Simulation summary

We ran PBEsol on N substituting for C in TiTa2C2 (C2/c) (1 in 12) and found that its density of electronic states g(E) within roughly 0.4 eV on either side of the Fermi level is 0.488 states/eV per atom.
When Sr3Pd3Ga2Sn (Amm2) is calculated with mBEEF (remark: doubtful: the cells may differ in a second way, such as a distortion that only some of them made, so their differences needn't come from the stated change), the density of electronic states g(E) within roughly 0.4 eV on either side of the Fermi level is 0.441 states/eV per atom.
We ran r²SCAN on the (100) surface of Au2Cu2Sn (P4/mbm) (6.9 Å film) and found that its γ_surf is 0.82 J/m2.
When a substitutional tungsten impurity at the scandium site in orthorhombic AlPd5Sc2 (Pbam) (1 in 8) is calculated with PET-MAD-S 1.6 (machine-learned potential), the substitution energy E_sub is 4.08 eV.
We ran PBEsol+DMFT on Heusler AlCo2Nb and found that its maximum long-time d-shell magnetic moment in the paramagnetic phase is 0.541 μ_B and its largest instantaneous d-shell magnetic moment is 1.706 μ_B.
We ran r²SCAN on a neutral platinum vacancy defect (site 2 of 3) in orthorhombic Ga4Pt5Ba2 (Fmmm) (33-atom cell, from the pure elements) and found that its E_form is 1.63 eV.
When trigonal Cd6S5Se (P31m) is calculated with r²SCAN, the cell length a is 7.268 Å and the lattice parameter c is 6.825 Å.
When a neutral boron vacancy defect (site 1 of 2) in huntite-type Al3YbB4O12 (40-atom cell) is calculated with HSE06 (remark: 4f levels left out; 4f moments left out), the theoretical largest energy gap near the Fermi level is 4.496 eV, the theoretical HOMO-LUMO gap is 1.503 eV, the net spin magnetisation per cell is 3 μ_B and the maximum spin magnetic moment on a single atom is 0.813 μ_B.
We ran HLE17 on a neutral gallium-on-aluminum antisite defect (site 2 of 2) in monoclinic Al2GaB3N6 (Pm) (24-atom cell) and found that its theoretical largest energy gap near the Fermi level is 4.025 eV and its theoretical HOMO-LUMO gap is 4.025 eV.
When the (001) surface of WMo2O6 (P42/mnm) (12.1 Å film) is calculated with r²SCAN+rVV10, the γ_surf is 1.66 J/m2.
We ran LDA on hexagonal SnRh3 (P63/mmc) (remark: doubtful: it includes the strain energy of another functional's geometry) and found that its heat of formation is -0.25 eV atom⁻¹.
We ran BLYP on the (101) surface of RuNi2Al3 (P4/mmm) (11.2 Å film) and found that its work function Φ is 3.75 eV.
When monoclinic Ga2Sr4SiGeN2 (Pm) is calculated with SCAN (remark: doubtful: it includes the strain energy of another functional's geometry), the heat of formation is -0.72 eV atom⁻¹.
We ran r²SCAN on a substitutional lead impurity at the gallium site in monoclinic Al2GaYN4 (Pm) (1 in 4) and found that its substitution energy E_sub is 3.91 eV.
When a (100) thin film of SnAg2 (about 7 Å thick) is calculated with HSE06, the density of electronic states g(E) within roughly 0.2 eV on either side of the Fermi level is 0.338 states/eV per atom.
When monoclinic Sn3RhCa3 (C2/m) is calculated with PBEsol, the min. optical phonon freq. at Γ (imag. as negative) is 48.38 1/cm.
When Al substituting for Ge in Ti3Ge (I4/mmm) (1 in 9) is calculated with r²SCAN, the cell length a is 3.877 Å, the lattice parameter c is 8.580 Å, the average distance from the dopant site to its 12 nearest neighbors is 2.850 Å and the relative variation of the volume per atom is 0.393 %.
When a neutral gallium vacancy defect in famatinite-type In0.75Ga0.25As (32-atom cell, from the pure elements) is calculated with PBEsol, the E_form is 3.13 eV.
We ran PBEsol on the rhombohedral Ni2PdPt (11-20) surface (R-3m) (6.7 Å film) and found that its γ_surf is 2.23 J/m2.
We ran TM on Sr6InAl (I4/mmm) and found that its theoretical energy band gap is 0.00 eV.
We ran WC on a substitutional lithium impurity at the silver site in monoclinic AgMo7 (C2/m) (1 in 4) (remark: doubtful: it includes the strain energy of another functional's geometry) and found that its substitution energy E_sub is -0.47 eV.
We ran PBEsol+DMFT on hexagonal Mn3Ge (P63/mmc) and found that its theoretical energy band gap is 0.00 eV. Experiment gives Mn3Ge (phase not stated) a band gap of 0 eV (a metal, no gap).
When tetragonal Al2W2Mo3Ta (I4mm) is calculated with MACE-MPA-0 (machine-learned potential), the heat of formation is -0.06 eV atom⁻¹.
We ran HSE06 on A15 PdV3 and found that its volume is 13.5 Å³/atom. Experimentally, PdV3 (Pm-3n) has a volume of 13.96 Å³/atom (diffraction).
We ran vdW-DF-cx on an ultrathin sheet of orthorhombic SnHfS4 (Pmc21) (3 layers) and found that its E_vac − E_CBM is 6.20 eV.
We ran r²SCAN on Ni8PdAuSn2 (P-1) and found that its heat of formation is -0.03 eV atom⁻¹.
We ran MACE-MPA-0 (machine-learned potential) on monoclinic U3ZrS4Se4 (Pm) and found that its transverse acoustic velocity v_T in polycrystalline form is 2.243 km/s and its Debye temperature Θ_D from the average sound velocity is 271.9 K.
We ran r²SCAN on As substituting for Se in BaYAgS2Se (Cmcm) (1 in 6) and found that its substitution energy E_sub is 2.29 eV.
When monoclinic VHfS2Se2 (Cm) is calculated with HSE06+D3(BJ), the net spin moment is 0.19 μB per atom.
When hexagonal IrY8Si15 (P-6m2) is calculated with HSE03, the density of electronic states g(E) within roughly 0.4 eV on either side of the Fermi level is 0.365 states/eV per atom.
We ran r²SCAN+D3(BJ)-ATM+SOC on the orthorhombic Al2GaPdRh2Hf3 (010) surface (Amm2) (6.2 Å film) (remark: doubtful: it includes the strain energy of another functional's geometry) and found that its γ_surf is 2.55 J/m2.
We ran r²SCAN on the tetragonal BiAgSTe (100) surface (P4/nmm) (7.0 Å film) and found that its γ_surf is 0.32 J/m2.